Computed values

We ran RPBE+D3 on wurtzite AlAs [P63mc] (remark: without LO-TO splitting) and found that its top optical phonon is 361 cm-1. Experimentally, AlAs (zinc blende, F-43m) has a highest zone-centre phonon of 363 cm⁻¹ (Raman).
We ran DFT (PBEsol) on LuSbBi [C2] and found that its mean distance from the Bi site to its first shell of neighbours is 3.147 Å.
We ran DFT-LDA on BiAsSTe2 [R3m] (constrained to the BiSbSTe2 lattice) (remark: without LO-TO splitting) and found that its top optical phonon is 204 cm-1.
When HfTaCSi [R3m] is calculated with DFT (PBEsol) (remark: doubtful: it includes the strain energy of another functional's geometry), the energy of formation is -0.59 eV/atom.
We ran DFT (PBEsol) on rhombohedral Sb [R-3m] (at 3 GPa) and found that its change in volume is -5.707 %.
We ran PBE+D2 on VAsH [P3m1] and found that its density of states within about 0.2 eV of the Fermi level is 0.568 states/eV per atom.
We ran DFT (PBEsol) on GaIn5P6 [P-4m2] (under uniaxial strain of +2% in the [001] direction) and found that its volume is 24.5 Å³/atom.
When Co6OF11 [Amm2] is calculated with PBE+U, the volume is 11.8 Å³/atom.
When TiHf3O8 [P-4m2] (at 12 GPa) is calculated with GW (G₀W₀@PBE), the theoretical smallest direct gap is 4.080 eV.
When cubic TiO2 [Fm-3m] is calculated with DFT (PBE), the density is 4.701 g/cm³, the mean distance to the nearest neighbour is 2.093 Å, the lattice constant a is 4.832 Å and the mean distance from the Ti site to its 8 nearest neighbours is 2.093 Å. Experiment gives TiO2 (tetragonal) a density of 4.23 g/cm³ (298 K).
When Ge6SeTe5 [Cm] is calculated with DFT (r2SCAN) (remark: doubtful), the mean electron mass is 0.24 m_e.
We ran PET-OMAD-S (machine-learned potential) on Cu2MgTe3 [P3m1] (remark: without LO-TO splitting) and found that its top optical phonon is 285 cm-1.
We ran revPBE on W4MoN5 [Cm] (at 4 GPa) and found that its volume is 10.3 Å³/atom.
We ran DFT (PBEsol) on a 2D form of CdI2 and found that its theoretical band gap is 2.43 eV.
When FeAs2S4 [Pnma] (at 3 GPa) is calculated with RPBE (remark: doubtful), the theoretical smallest direct gap is 0.623 eV.
We ran PBE0@PBE on AlGa3O6 [Cm] and found that its theoretical band gap is 5.27 eV. In the lab, Al0.5Ga1.5O3 (alloy, monoclinic beta, C2/m) shows a band gap of 5.15 eV (film, XPS energy loss onset).
When Ca2AgGe [Amm2] is calculated with LAK (remark: doubtful: it includes the strain energy of another functional's geometry), the energy of formation is -0.34 eV/atom.
When Ti2FeS2Se2 [C2/m] (at 5 GPa) is calculated with DFT (PBEsol), the volume is 15.0 Å³/atom.
We ran PET-OMat-S (machine-learned potential) on Mn [Fm-3m] and found that its longitudinal speed of sound in a polycrystal is 4.369 km/s, its transverse speed of sound in a polycrystal is 2.720 km/s and its elastic Debye temperature is 399.1 K. When Mn (A12, I-43m) is measured, the longitudinal speed of sound is 5560 m/s. When Mn (I-43m) is measured, the Debye temperature is 410 K (calorimetric, low-temperature limit). When Mn (complex cubic, I-43m) is measured, the transverse speed of sound is 3332 m/s, or 3.332 km/s (polycrystal).
When SnSiO4 [P2] ((100) in-plane biaxial strain of -0.8%) is calculated with MACE-MPA-0 (machine-learned potential), the volume is 14.6 Å³/atom.
We ran r²SCAN+D3(BJ) on demicheleite-(Cl) (BiSCl) and found that its longest distance from Cl to its first shell of neighbours is 2.908 Å.
When TaNbN2 [P-6m2] (P-6m2 ordered phase, 62% dissimilar pairs) is calculated with DFT (r2SCAN), the theoretical band gap is 0.00 eV.
When cubic InP [F-43m] (under uniaxial strain of +0.75% in the [110] direction) is calculated with GLLB-SC, the hole mass (harmonic mean over directions) is 0.171 m_e. In experiments on unstrained InP (F-43m), the hole mass is 0.56 m_e (300 K).
We ran DFT (PBE) on L21 AlMn2V (remark: doubtful) and found that its density of states within about 0.2 eV of the Fermi level is 0.726 states/eV per atom, its mean Fermi velocity is 2.118 10⁵ m/s, its spin polarisation near the Fermi level is -96.04 % and its largest spin moment on one atom is 1.401 μB. When it is measured, the ordered moment is 1.5 μB (L21, for Mn, 298 K, neutron powder diffraction).